When Ba2Ag5BiSe5S [Cm] is calculated with PBEsol (remark: doubtful), the relative permittivity εr (electronic contribution, averaged over directions) is 10.74 and the static refractive index n(0) averaged over directions is 3.277.

We ran LDA on CuGaC4N4 [P-43m] and found that its relative permittivity εr (electronic contribution, averaged over directions) is 2.956, its static refractive index n(0) averaged over directions is 1.719 and its optical birefringence (extraordinary minus ordinary) is 0.000.

When Rb2HfBr4I2 [C2/m] is calculated with PBEsol, the relative permittivity εr (electronic contribution, averaged over directions) is 3.748 and the static refractive index n(0) averaged over directions is 1.936.

We ran HLE16 on LuCuO2 [P63/mmc] and found that its relative permittivity εr (electronic contribution, averaged over directions) is 3.561, its static refractive index n(0) averaged over directions is 1.887 and its optical birefringence (extraordinary minus ordinary) is -0.077.

We ran SOGGA on O6PbSc2Ti [R3, rhombohedral] (ε_biax = +1.2% in the (0001) plane) and found that its relative permittivity εr (electronic contribution, averaged over directions) is 6.238, its static refractive index n(0) averaged over directions is 2.498 and its optical birefringence (extraordinary minus ordinary) is -0.104.

We ran EV93 on BaHgSe2 [Amm2] (+2% uniaxial strain along [100], other dimensions held) and found that its relative permittivity εr (electronic contribution, averaged over directions) is 6.609 and its static refractive index n(0) averaged over directions is 2.571.

We ran PBEsol on Al3In2N5 [R3m, rhombohedral] (under 15 GPa) (remark: doubtful) and found that its relative permittivity εr (electronic contribution, averaged over directions) is 5.737 and its static refractive index n(0) averaged over directions is 2.395.

When vacancy-ordered double perovskite Rb2PbCl6 [Fm-3m] (on the lattice of Rb2PoCl6) is calculated with PBEsol (remark: doubtful), the relative permittivity εr (electronic contribution, averaged over directions) is 3.227 and the static refractive index n(0) averaged over directions is 1.796.

When BiO6Sb3 [Pc, monoclinic] is calculated with r²SCAN, the relative permittivity εr (electronic contribution, averaged over directions) is 4.881 and the static refractive index n(0) averaged over directions is 2.209.

When AlHNaP [P63mc, hexagonal] (under 2.5 GPa) is calculated with r2SCAN+D3(BJ), the relative permittivity εr (electronic contribution, averaged over directions) is 5.358, the static refractive index n(0) averaged over directions is 2.315 and the optical birefringence (extraordinary minus ordinary) is -0.353.

We ran PBEsol+U on AsCa2ClI2Mg [Pm, monoclinic] (remark: doubtful) and found that its relative permittivity εr (electronic contribution, averaged over directions) is 4.217 and its static refractive index n(0) averaged over directions is 2.054.

We ran r²SCAN on F9LuSc2 [R-3, rhombohedral] and found that its relative permittivity εr (electronic contribution, averaged over directions) is 2.520, its static refractive index n(0) averaged over directions is 1.587 and its optical birefringence (extraordinary minus ordinary) is 0.009.

We ran PBEsol on ClO2Rb [Cmcm, orthorhombic] (ε_biax = -0.5% in the (001) plane) and found that its relative permittivity εr (electronic contribution, averaged over directions) is 2.606 and its static refractive index n(0) averaged over directions is 1.614.

We ran r²SCAN on Pb4STe3 [C2/m] (-0.75% uniaxial strain along [010]) (remark: doubtful) and found that its relative permittivity εr (electronic contribution, averaged over directions) is 20.37 and its static refractive index n(0) averaged over directions is 4.513.

When GeHfO8Zr2 [P-42m, tetragonal] is calculated with r2SCAN+D3(BJ)-ATM, the relative permittivity εr (electronic contribution, averaged over directions) is 4.754, the static refractive index n(0) averaged over directions is 2.180 and the optical birefringence (extraordinary minus ordinary) is -0.009.

We ran r²SCAN on Cd2Se3Zn [P3m1, trigonal] (remark: doubtful) and found that its relative permittivity εr (electronic contribution, averaged over directions) is 6.583 and its static refractive index n(0) averaged over directions is 2.566.

Experiment gives SrTiO3 (Pm-3m) an electronic permittivity of 5.8 (powder, infrared reflectivity fit). Experiment gives SrTiO3 (cubic perovskite, Pm-3m) a refractive index of 2.38 (single crystal, n0). We ran PBEsol on strontium titanium oxide [Imma, orthorhombic] and found that its relative permittivity εr (electronic contribution, averaged over directions) is 6.323 and its static refractive index n(0) averaged over directions is 2.514.

We ran r²SCAN on CuNaSe [Cmcm, orthorhombic] (under 8 GPa) and found that its relative permittivity εr (electronic contribution, averaged over directions) is 6.870 and its static refractive index n(0) averaged over directions is 2.621.

When Cd2Mg2Se3Te [Pm, monoclinic] is calculated with SG4 (remark: doubtful), the relative permittivity εr (electronic contribution, averaged over directions) is 6.329 and the static refractive index n(0) averaged over directions is 2.516.

When In2Al3As5 [I-4m2] is calculated with PBEsol (remark: doubtful), the relative permittivity εr (electronic contribution, averaged over directions) is 11.42 and the static refractive index n(0) averaged over directions is 3.380.

When Al4Sb5Sc [I-4, tetragonal] is calculated with PBEsol, the relative permittivity εr (electronic contribution, averaged over directions) is 11.90 and the static refractive index n(0) averaged over directions is 3.449.

We ran PBEsol on Al2CuKSe4 [I-4, tetragonal] (remark: doubtful) and found that its relative permittivity εr (electronic contribution, averaged over directions) is 7.056 and its static refractive index n(0) averaged over directions is 2.656.

We ran r2SCAN+D3(BJ)-ATM on Ba2Ca2GeS8Si [Pm, monoclinic] and found that its relative permittivity εr (electronic contribution, averaged over directions) is 4.647 and its static refractive index n(0) averaged over directions is 2.156.

We ran PBEsol on LiNbO3-type ZnSnO3 [R3c] (+0.75% uniaxial strain along [0001]) (remark: doubtful) and found that its relative permittivity εr (electronic contribution, averaged over directions) is 4.966 and its static refractive index n(0) averaged over directions is 2.228.

We ran r2SCAN+D3(BJ)-ATM on O6Sc2Sr3 [I4/mmm, tetragonal] and found that its relative permittivity εr (electronic contribution, averaged over directions) is 3.735, its static refractive index n(0) averaged over directions is 1.933 and its optical birefringence (extraordinary minus ordinary) is -0.009.

When BiClS2Zn [C2/m, monoclinic] is calculated with r²SCAN, the relative permittivity εr (electronic contribution, averaged over directions) is 7.718 and the static refractive index n(0) averaged over directions is 2.778.

We ran LDA on caesium bifluoride [R-3m, rhombohedral] and found that its relative permittivity εr (electronic contribution, averaged over directions) is 1.848, its static refractive index n(0) averaged over directions is 1.359 and its optical birefringence (extraordinary minus ordinary) is 0.014.

We ran r²SCAN on PbRb2Se4SnSr [Cm, monoclinic] (remark: doubtful) and found that its relative permittivity εr (electronic contribution, averaged over directions) is 5.791 and its static refractive index n(0) averaged over directions is 2.406.

When mercury(II) metavanadate [Amm2, orthorhombic] is calculated with PBEsol (remark: doubtful), the relative permittivity εr (electronic contribution, averaged over directions) is 4.332 and the static refractive index n(0) averaged over directions is 2.081.

When SrMgAsBr [P4/nmm] (on the lattice of BaMgAsBr) is calculated with r²SCAN, the relative permittivity εr (electronic contribution, averaged over directions) is 6.270 and the static refractive index n(0) averaged over directions is 2.504.

When HgSSe4Zn4 [I-4m2, tetragonal] is calculated with PBEsol (remark: doubtful), the relative permittivity εr (electronic contribution, averaged over directions) is 8.432 and the static refractive index n(0) averaged over directions is 2.904.

When KTaF6 [R-3] is calculated with EV93, the relative permittivity εr (electronic contribution, averaged over directions) is 1.718, the static refractive index n(0) averaged over directions is 1.311 and the optical birefringence (extraordinary minus ordinary) is 0.000.